[DFT-r2SCAN] hexagonal TaIr3 (P63/mmc): volume = 14.8 Å³ per atom; vs expt.: TaIr3 (Pm-3m): volume = 14.67 Å³/atom (diffraction)
[DFT (LDA)] fluorite-type tin(IV) oxide: volume = 10.8 Å³ per atom; vs expt.: SnO2 (P42/mnm): volume = 11.92 Å³/atom (diffraction)
[DFT-PBEsol] half-Heusler ZrPdSn, -1% biaxial strain in the (111) plane: volume = 20.7 Å³ per atom; vs expt.: unstrained ZrPdSn (F-43m): volume = 21.05 Å³/atom (diffraction)
[PET-OMat-S (machine-learned potential)] tetragonal BaAg2Si2 (I4/mmm), -2% biaxial strain in the (110) plane: volume = 21.6 Å³ per atom
[DFT-r2SCAN] cubic aluminum orthoniobate (AlNbO4) (F-43m): volume = 23.6 Å³ per atom
[PET-OMat-S (machine-learned potential)] monoclinic TiTaAl2 (P2/m): volume = 17.0 Å³ per atom
[DFT-PBEsol] orthorhombic BeHgZnS3 (Imm2): volume = 19.2 Å³ per atom
[optB86b-vdW] wurtzite cadmium(II) selenide (P63mc), -0.75% uniaxial strain along [11-20]: volume = 29.0 Å³ per atom; vs expt.: unstrained CdSe (P63mc): volume = 28.05 Å³/atom (diffraction)
[DFT-r2SCAN] cubic TaV (Pm-3m), 1 + 1 superlattice: volume = 15.7 Å³ per atom
[HSE03] orthorhombic Pd3Cu (Pmmm): volume = 14.3 Å³ per atom
[PET-OMat-S (machine-learned potential)] LiYS2 (I41/amd): volume = 20.6 Å³ per atom
[DFT-HSE06] orthorhombic distrontium silicate (Sr2SiO4) (Fddd): volume = 15.1 Å³ per atom
[DFT-r2SCAN] rhombohedral W3Mo3SnGe (R3): volume = 15.9 Å³ per atom
[DFT-PBEsol] trigonal Rh2In3 (P-3m1), -0.8% uniaxial strain along [0001]: volume = 18.8 Å³ per atom
[DFT-HSE06] monoclinic Sr2Sb2O2S3 (C2/m): volume = 22.0 Å³ per atom
[SevenNet-l3i5 (machine-learned potential)] orthorhombic MgHfPd2 (Cmmm): volume = 18.2 Å³ per atom
[DFT-PBEsol] tetragonal Ta3NbW2Zn2 (I4mm): volume = 16.1 Å³ per atom
[TM] LiZrSe2 (P-3m1), +1.5% uniaxial strain along [0001]: volume = 19.7 Å³ per atom
[DFT-r2SCAN] tetragonal ordered Ta0.5Nb0.5Mo3 (P4/mmm), +2% biaxial strain in the (100) plane: volume = 16.5 Å³ per atom
[DFT-r2SCAN] Zn2Cd2SSe2Te (Amm2): volume = 26.3 Å³ per atom
[DFT-r2SCAN] orthorhombic Ti2ZnGe3 (Amm2), -1% biaxial strain in the (100) plane: volume = 15.5 Å³ per atom
[DFT-r2SCAN] tetragonal Ag2HgSnS4 (I-42m), -1% uniaxial strain along [001]: volume = 24.7 Å³ per atom
[SCAN] rhombohedral Ga2NAs (R3m): volume = 16.7 Å³ per atom
[rVV10] SnGe5P6 (Cm): volume = 23.5 Å³ per atom